First-principles data

[HSE] scandium nickel fluoride ScNiF5 [C2/c, #15], neutral Ni vacancy, 28 atoms per supercell (remark: not the ground state; doubtful: the run may have ended in a false, metastable or unconverged electronic or spin state): calculated widest gap near the Fermi level = 2.626 eV, calculated gap between filled and empty levels = 1.304 eV, net spin moment of the cell = 4 μB, largest spin moment on one atom = 1.757 μB
[HSE] magnesium zinc tin oxide Mg3ZnSn2O8 [Imm2, #44]: calculated widest gap near the Fermi level = 4.236 eV, calculated gap between filled and empty levels = 4.236 eV
[r2SCANh] trirutile VTa2O6 (remark: not the ground state): calculated widest gap near the Fermi level = 1.156 eV, calculated gap between filled and empty levels = 1.156 eV, largest spin moment on one atom = 2.308 μB
[HSE] ZnNaAsO4 [I-4, #82], Al-for-Zn substitution, substituted fraction x = 1/5: calculated widest gap near the Fermi level = 4.652 eV, calculated gap between filled and empty levels = 0.000 eV
[HSE] ZnGdAsO [P4/nmm, #129], neutral As-on-Gd antisite, 32 atoms per supercell: calculated widest gap near the Fermi level = 1.646 eV, calculated gap between filled and empty levels = 1.646 eV, net spin moment of the cell = 49 μB, largest spin moment on one atom = 6.941 μB
[HSE] Cd8S7Se [Pmm2, #25], neutral Cd interstitial, 32 atoms per supercell: calculated widest gap near the Fermi level = 1.237 eV, calculated gap between filled and empty levels = 0.261 eV
[Hartree-Fock] bismuth vanadium oxide Bi4V2O11 [P-1, #2]: calculated widest gap near the Fermi level = 10.62 eV, calculated gap between filled and empty levels = 10.62 eV
[HSE] strontium bismuth oxide SrBi2O4 [C2/m, #12], Pd-for-Bi substitution (site 2 of 2), with 25% palladium (remark: doubtful): calculated widest gap near the Fermi level = 0.781 eV
[HSE] strontium tin fluoride Sr2SnF8 [C2/m, #12], Ge-for-Sn substitution, substituted fraction x = 1/4: calculated widest gap near the Fermi level = 6.981 eV, calculated gap between filled and empty levels = 6.981 eV
[HSE] chalcopyrite-type CuPN2, Re-for-P substitution, substituted fraction x = 1/10: calculated widest gap near the Fermi level = 1.387 eV, calculated gap between filled and empty levels = 1.387 eV
[DSH] sodium strontium oxide Na2SrO2 [P-3m1, #164], La-for-Sr substitution, substituted fraction x = 1/6: calculated widest gap near the Fermi level = 4.236 eV, calculated gap between filled and empty levels = 0.000 eV
[r2SCAN+D3(BJ)] chalcopyrite SnCdP2: calculated widest gap near the Fermi level = 0.854 eV, calculated gap between filled and empty levels = 0.854 eV; vs experimental value: band gap 1.14 eV
[HISS] Rb2Zn2OS2 [C2/m], neutral Zn vacancy, 28-atom cell: calculated widest gap near the Fermi level = 1.910 eV, calculated gap between filled and empty levels = 0.796 eV, net spin moment of the cell = 2 μB, largest spin moment on one atom = 0.806 μB
[optB88-vdW] W3MoS3Se5 [P3m1], neutral S vacancy (site 3 of 3), 36-atom cell: calculated widest gap near the Fermi level = 0.261 eV, calculated gap between filled and empty levels = 0.022 eV
[HSE] cadmium zinc sulfide CdZn2S3 [P63mc, #186], Mg-for-Zn substitution (site 2 of 2), substituted fraction x = 1/16: calculated widest gap near the Fermi level = 2.707 eV, calculated gap between filled and empty levels = 2.707 eV
[vdW-DF-cx] Rb2PdF3Cl [Amm2]: calculated widest gap near the Fermi level = 1.959 eV, calculated gap between filled and empty levels = 1.554 eV
[HSE] RuK4N6O12 [R-3, #148], neutral K vacancy (site 2 of 2), 46 atoms per supercell: calculated widest gap near the Fermi level = 2.615 eV, calculated gap between filled and empty levels = 1.390 eV, net spin moment of the cell = 1 μB, largest spin moment on one atom = 0.850 μB
[DD-PBE0] magnesium vanadium oxide MgVO3 [Cmcm, #63] (remark: doubtful): calculated widest gap near the Fermi level = 5.077 eV
[HSE] rutile NiF2: calculated widest gap near the Fermi level = 5.978 eV, calculated gap between filled and empty levels = 5.978 eV, largest spin moment on one atom = 1.793 μB; vs experimental value: band gap 9.0 eV, ordered moment 2 μB (tetragonal, for Ni, 23 K)
[DSH] tin oxide Sn3O4 [P21/c, #14], As-for-O substitution (site 1 of 2), substituted fraction x = 1/16 (remark: doubtful: the moment doesn't fit the electron count, so bands are partly filled on this k-mesh): calculated widest gap near the Fermi level = 1.001 eV, calculated gap between filled and empty levels = 0.000 eV, net spin moment of the cell = 0.750 μB, largest spin moment on one atom = 0.150 μB; vs experimental value: Sn3O4 (P21/c): band gap 2.61 eV (nanostructure, diffuse reflectance)
[r2SCAN+D3(BJ)] TaRbSBr4 [C2, #5], neutral Br vacancy (2-fold site), 28 atoms per supercell: calculated widest gap near the Fermi level = 1.884 eV, calculated gap between filled and empty levels = 0.182 eV
[LDA] Al2Ga4AsSb5 [P1, #1], Sn-for-Ga substitution (next to 4 Sb), substituted fraction x = 1/12: calculated widest gap near the Fermi level = 0.400 eV, calculated gap between filled and empty levels = 0.000 eV
[GGA-PBEsol] FeKSSe [P2, #3], neutral Se vacancy, 32 atoms per supercell (remark: doubtful: it relaxed to a cell whose proportions differ from the given one's by over 8%): calculated widest gap near the Fermi level = 0.273 eV, calculated gap between filled and empty levels = 0.273 eV
[r2SCAN+D3(BJ)-ATM] LiNbO3-type ZnGeO3 [R3c], B substituting for Ge, 1 in 8: calculated widest gap near the Fermi level = 2.434 eV, calculated gap between filled and empty levels = 0.000 eV
[r2SCAN+rVV10] FeSO4F [C2/c, #15], Ti-for-Fe substitution, substituted fraction x = 1/4 (remark: not the ground state): calculated widest gap near the Fermi level = 1.591 eV, calculated gap between filled and empty levels = 0.000 eV
[PBE0+SOC] Mg7CdGe4O16 [C2221], middle pair: calculated widest gap near the Fermi level = 5.220 eV, calculated gap between filled and empty levels = 5.220 eV
[HSE] wurtz-stannite Cu2MgSiS4: calculated widest gap near the Fermi level = 3.058 eV, calculated gap between filled and empty levels = 3.058 eV; vs experimental value: band gap 3.2 eV (orthorhombic)
[HSE] Ba4P2S [I41/amd, #141], Se-for-P substitution, substituted fraction x = 1/8: calculated widest gap near the Fermi level = 1.514 eV, calculated gap between filled and empty levels = 0.000 eV
[MGGAC] magnesium mercury selenide Mg3HgSe4 [Pmn21, #31], Zn-for-Hg substitution, substituted fraction x = 1/4: calculated widest gap near the Fermi level = 3.037 eV, calculated gap between filled and empty levels = 3.037 eV
[DD-RSH-CAM] ADP (H6PNO4) [I-42d, #122], Si-for-P substitution, substituted fraction x = 1/4 (remark: doubtful: the run may have ended in a false, metastable or unconverged electronic or spin state): calculated widest gap near the Fermi level = 6.869 eV, calculated gap between filled and empty levels = 0.000 eV; vs experimental value: undoped H6PNO4 (I-42d): optical gap 6.8 eV (approximate one-photon absorption edge)
[r2SCAN+rVV10] In3Ga2Al3As8 [Cm], neutral Al-on-In antisite (site 2 of 3), 48-atom cell: calculated widest gap near the Fermi level = 0.669 eV, calculated gap between filled and empty levels = 0.669 eV
[GGA-PBEsol] perovskite HfSrS3, Pb-for-Sr substitution, substituted fraction x = 1/8: calculated widest gap near the Fermi level = 1.393 eV, calculated gap between filled and empty levels = 1.393 eV